Task: estimate the DFT (r2SCAN) result for BaCo<sub>2</sub>Ga<sub>4</sub> (space group Cmmm).
Answer: volume 20.2 Å³/atom

Task: estimate the DFT (r2SCAN) result for SrCuO2 (space group Cmcm).
Answer: volume 14.2 Å³/atom

Q: What does DFT (r2SCAN) give for KNbCl3 (space group P63/mmc)?
A: The volume is 25.9 Å³/atom.

Q: What does r2SCAN+rVV10 give for NbO(PO4) (space group C2)?
A: The volume is 11.8 Å³/atom.
In experiments on NbO(PO4) (P4/n), the volume is 11.97 Å³/atom (diffraction).

Task: estimate the r2SCAN+U result for lithium nickelate (space group C2).
Answer: volume 8.2 Å³/atom

Task: estimate the DFT (r2SCAN) result for AgCdGaSe<sub>3</sub> (space group C222<sub>1</sub>).
Answer: volume 26.1 Å³/atom

Q: What does r2SCAN+rVV10 give for Cs<sub>4</sub>CdBi<sub>2</sub> (space group P4<sub>2</sub>/mnm)?
A: The volume is 53.7 Å³/atom.

Q: What does DFT-PBE give for MgZn2-type ZrRu<sub>2</sub>?
A: The volume is 16.6 Å³/atom.
Experiment gives ZrRu2 (P63/mmc) a volume of 16.23 Å³/atom (diffraction).

Task: estimate the DFT (r2SCAN) result for Ca<sub>2</sub>CrOsO<sub>6</sub> (space group R-3).
Answer: volume 11.2 Å³/atom

Q: What does r2SCAN+U+rVV10 give for ScTi<sub>4</sub>Cl<sub>10</sub> (space group P1)?
A: The volume is 22.7 Å³/atom.

Task: estimate the r2SCAN+U result for Li5Ni2F12 (space group R3).
Answer: volume 9.5 Å³/atom

Q: What does DFT (r2SCAN) give for KTaV<sub>2</sub>O<sub>8</sub> (space group R-3) (spin-paired calculation)?
A: The volume is 14.9 Å³/atom.

Task: estimate the hybrid DFT (HSE06) result for reidite (zirconium orthosilicate).
Answer: volume 9.8 Å³/atom
As measured, it has a volume of 9.81 Å³/atom (diffraction).

Task: estimate the DFT (r2SCAN) result for NaMnF<sub>4</sub> (space group I4<sub>1</sub>md).
Answer: volume 13.0 Å³/atom
Experimentally, NaMnF4 (P21/c) has a volume of 12.78 Å³/atom (diffraction).

Q: What does DFT (r2SCAN) give for Ni<sub>6</sub>SbTe<sub>2</sub> (space group I4mm)?
A: The volume is 15.1 Å³/atom.

Task: estimate the r2SCAN+rVV10 result for LiVN<sub>2</sub> (space group R-3m).
Answer: volume 8.7 Å³/atom